DFT results

With r2SCAN, we obtain for CuAgY₂O₄ (Pmm2) a calculated energy band gap of 0.00 eV.
Calculations on VLaF₇ (P1̄) with r2SCAN+U+rVV10 yield a calculated energy band gap of 1.42 eV.
Calculations on manganese(II) thiocyanate (Mn(SCN)₂) (C2/m) with HSE06 yield a calculated energy band gap of 3.70 eV. As measured, it has a band gap of 4.2 eV (powder, diffuse reflectance).
With HSE06, we obtain for AlCu₅La₁₂Si₃Se₉S₁₉ (P1) a calculated energy band gap of 2.53 eV.